First-principles data

Y5Nb2O12 (C2/m), -2% biaxial strain in the (001) plane by MACE-MPA-0 (machine-learned potential) => atomic volume 13.4 Å^3/atom
trigonal Co2Ga2Se5 (No. 164), under 3 GPa pressure by r2SCAN+rVV10 => atomic volume 19.4 Å^3/atom
tetragonal ZnY2GeN4 (No. 121) by vdW-DF => atomic volume 15.8 Å^3/atom
Pb3CdSeTe3 (Cm) by PET-OMat-S (machine-learned potential) => atomic volume 32.9 Å^3/atom
rhombohedral Pb2TiBiSe6 (No. 148) by r²SCAN => atomic volume 28.6 Å^3/atom
triclinic Fe10CoPt (No. 2) by r²SCAN => atomic volume 12.0 Å^3/atom
β′-molybdenum trioxide (No. 14), under 1.5 GPa pressure by PET-OMAD-S (machine-learned potential) => atomic volume 12.9 Å^3/atom [experiment: MoO3 (P21/c) at ambient pressure: volume = 13.34 Å³/atom (diffraction)]
Mo3S2Se4 (Cm), +0.75% biaxial strain in the (001) plane by rev-vdW-DF2 => atomic volume 19.8 Å^3/atom
tetragonal NbW7 (No. 123), [110] axis strained uniaxially by +3.6% by r²SCAN => atomic volume 16.4 Å^3/atom
tetragonal Fe5CoNi2 (No. 139), -2% isotropic strain within the (001) plane by GGA-PBEsol => atomic volume 10.7 Å^3/atom
tetragonal NaCdSi (No. 129) by GGA-PBEsol => atomic volume 22.4 Å^3/atom
Sc4CoRu3C8 (I-42m) by HSE => atomic volume 11.1 Å^3/atom
SrHSeBr (P63mc) by revTPSS => atomic volume 28.2 Å^3/atom
triclinic Cd2GeSe4 (No. 1) by r²SCAN => atomic volume 28.2 Å^3/atom
CrZr2NbN4 (I-4m2), spins ferromagnetic by GGA-PBEsol => atomic volume 10.8 Å^3/atom
orthorhombic Co2Cu3Al3 (No. 47) by HSE (remark: doubtful) => atomic volume 12.8 Å^3/atom
cubic MgYIr4 (No. 216) by GGA-PBEsol => atomic volume 16.9 Å^3/atom
rhombohedral LaCdGeI (No. 166) by rev-vdW-DF2 => atomic volume 31.4 Å^3/atom
monoclinic TaV3B4 (No. 8), Cm site ordering by r²SCAN => atomic volume 9.6 Å^3/atom
rhombohedral Mg7S2Se2Te3 (No. 160), -2.25% isotropic strain within the (11-20) plane by PET-OMAD-S (machine-learned potential) => atomic volume 27.3 Å^3/atom
rhombohedral Co2Ag2Cu3 (No. 160) by PET-OMat-S (machine-learned potential) => atomic volume 13.4 Å^3/atom
cubic CuCr5Se8 (No. 216), +1.2% isotropic strain within the (001) plane by GGA-PBEsol => atomic volume 19.8 Å^3/atom
monoclinic CaGa4O7 (No. 15) by r²SCAN => atomic volume 13.7 Å^3/atom [experiment: volume = 13.36 Å³/atom (diffraction)]
FeCuGe (Cmcm) by HSE => atomic volume 13.5 Å^3/atom